Simulation summary

| crystal | symmetry | system | functional | remark | result | experimental value |
|---|---|---|---|---|---|---|
| CoVAl | I4mm | - | BEEF-vdW | - | electronic density of states near the Fermi level (within about 0.2 eV) 0.989 states/eV per atom; ⟨vF⟩ 1.950 10⁵ m/s | - |
| PdPtZnTe6 | P312 | in the PdPtNiTe6 lattice | r²SCAN | - | electronic density of states near the Fermi level (within about 0.2 eV) 0.443 states/eV per atom | - |
| B2 VRu | Pm-3m | +2.4% strain along [111], no Poisson relaxation | r²SCAN | - | electronic density of states near the Fermi level (within about 0.2 eV) 1.629 states/eV per atom; ⟨vF⟩ 3.051 10⁵ m/s; energy difference ΔE with respect to the unstrained lattice 9.286 meV atom⁻¹; σ (uniaxial, tension positive) 8.924 GPa | - |
| NbPt6Sn | P4/mmm | - | r2SCAN+rVV10 | - | electronic density of states near the Fermi level (within about 0.2 eV) 0.600 states/eV per atom | - |
| ReIr3 | P63/mmc | - | PBEsol+SOC | doubtful | electronic density of states near the Fermi level (within about 0.2 eV) 0.829 states/eV per atom | - |
| MnNi6Zn | P-6m2 | ε_[1-100] = -3.6%, uniaxial | r²SCAN | - | electronic density of states near the Fermi level (within about 0.2 eV) 0.664 states/eV per atom; spin polarization near EF -47.90 %; highest spin magnetic moment among all atomic sites 3.620 μB; σ (uniaxial, tension positive) -7.415 GPa | - |
| IrPtNi3Al5 | P4mm | biaxial ε∥ = +2.4%, (001) plane | HSE06 | - | electronic density of states near the Fermi level (within about 0.2 eV) 0.214 states/eV per atom | - |
| CrB-type ScSi | Cmcm | +1% biaxial strain in the (100) plane | LDA | - | electronic density of states near the Fermi level (within about 0.2 eV) 0.569 states/eV per atom; ⟨vF⟩ 3.993 10⁵ m/s | - |
| CsCl-type TiAu | - | P = 7.5 GPa | MS0 | - | electronic density of states near the Fermi level (within about 0.2 eV) 0.661 states/eV per atom; ⟨vF⟩ 3.983 10⁵ m/s; spin polarization near EF 11.17 %; highest spin magnetic moment among all atomic sites 0.778 μB | TiAu (orthorhombic Pmma) at ambient pressure: ordered moment 0.15 μB (for Ti, neutron diffraction) |
| Nb2W5 | R-3m | +2% biaxial strain in the (11-20) plane, other dimensions held | r²SCAN | - | electronic density of states near the Fermi level (within about 0.2 eV) 0.399 states/eV per atom; energy difference ΔE with respect to the unstrained lattice 23.72 meV atom⁻¹; average in-plane normal stress (+ tensile, − compressive) 11.24 GPa | - |
| CuTi2Sb3 | P-4m2 | +5.4% [100]/[001] shear strain | r²SCAN | - | electronic density of states near the Fermi level (within about 0.2 eV) 0.681 states/eV per atom; energy difference ΔE with respect to the unstrained lattice 7.826 meV atom⁻¹; stress in shear 2.336 GPa | - |
| Ti2FeIr2PdZn2 | P-4m2 | - | LDA | - | electronic density of states near the Fermi level (within about 0.2 eV) 0.201 states/eV per atom | - |
| HfPdAuAl | F-43m | - | SCAN | - | electronic density of states near the Fermi level (within about 0.2 eV) 0.413 states/eV per atom; ⟨vF⟩ 6.518 10⁵ m/s | - |
| Hf2Ni2Au | P4/mbm | biaxial ε∥ = -3%, (100) plane | r²SCAN | - | electronic density of states near the Fermi level (within about 0.2 eV) 0.472 states/eV per atom; average in-plane normal stress (+ tensile, − compressive) -9.619 GPa | - |
| Zr6CrAs2 | P-62m | P = 20 GPa | HSE06 | - | electronic density of states near the Fermi level (within about 0.2 eV) 0.456 states/eV per atom | - |
| CuSn6Sb2 | P-62m | in the CuIn6Sb2 lattice | r²SCAN | doubtful | electronic density of states near the Fermi level (within about 0.2 eV) 0.417 states/eV per atom | - |
| BaHg2P2 | P-3m1 | in the RaHg2P2 lattice | GGA-PBEsol | - | electronic density of states near the Fermi level (within about 0.2 eV) 0.064 states/eV per atom | - |
| RuPtAgAl | F-43m | - | HSEsol | doubtful: the average over energy may be far from the value at the Fermi level itself, and can even change the other way | electronic density of states near the Fermi level (within about 0.2 eV) 0.563 states/eV per atom | - |
| CsCl-type ScAs | Pm-3m | - | WC | - | electronic density of states near the Fermi level (within about 0.2 eV) 0.872 states/eV per atom | - |
| IrCo4Ni | P3m1 | - | LDA | - | electronic density of states near the Fermi level (within about 0.2 eV) 1.212 states/eV per atom; spin polarization near EF -18.23 %; highest spin magnetic moment among all atomic sites 1.598 μB | - |
| Hf4Co2Cu | R-3m | ε_[0001] = +2.4%, uniaxial | SCAN | - | electronic density of states near the Fermi level (within about 0.2 eV) 0.895 states/eV per atom | - |
| MnFe3Al2 | Cmmm | - | LDA | - | electronic density of states near the Fermi level (within about 0.2 eV) 1.083 states/eV per atom; spin polarization near EF 41.09 %; highest spin magnetic moment among all atomic sites 1.458 μB | - |
| HfMoCN | R3m | - | r²SCAN | - | electronic density of states near the Fermi level (within about 0.2 eV) 0.374 states/eV per atom; ⟨vF⟩ 5.384 10⁵ m/s | - |
| V2AlC MAX phase | - | biaxial ε∥ = +2.25%, (10-10) plane | AM05 | - | electronic density of states near the Fermi level (within about 0.2 eV) 0.583 states/eV per atom | - |